Compound  Symmetry  System  measured  Method  Remark  Result
Al2InAs2Sb  Imm2, No. 44  uniaxially strained by -2% along [001]  -  PBEsol  -  electron effective mass 0.06 m_e
indium aluminum nitride (InAl4N5)  R-3m, No. 166  -  -  AM05  doubtful  directionally averaged hole effective mass (harmonic mean) 0.835 m_e
Mn-Fe-Ni compound MnFe2Ni3  P4/mmm, No. 123  -  -  PBE  -  cell volume per atom 11 Å³ per atom
PbAs2O6  P-31m  at 10 GPa  -  PBEsol  -  ΔV/V0 -7.028 %
sodium platinum palladium fluoride (Na4PtPdF12)  R-3m, No. 166  -  -  PBE  -  E_form -2.0 eV atom⁻¹
vanadium ditelluride (VTe2)  P-3m1, No. 164  -  -  PET-OMat-S (machine-learned potential)  without LO-TO splitting  highest-frequency Γ mode without LO–TO splitting 285 cm^-1
γ-magnesium orthosilicate  -  -  volume = 9.36 Å³/atom (diffraction)  PET-OMat-S+D3(BJ) (machine-learned potential)  -  cell volume per atom 9 Å³ per atom
Si2GeSn  P3m1, No. 156  at a pressure of 1 GPa  -  MACE-MPA-0 (machine-learned potential)  -  lowest optical phonon frequency at Γ (imaginary shown as negative) 76.36 cm^-1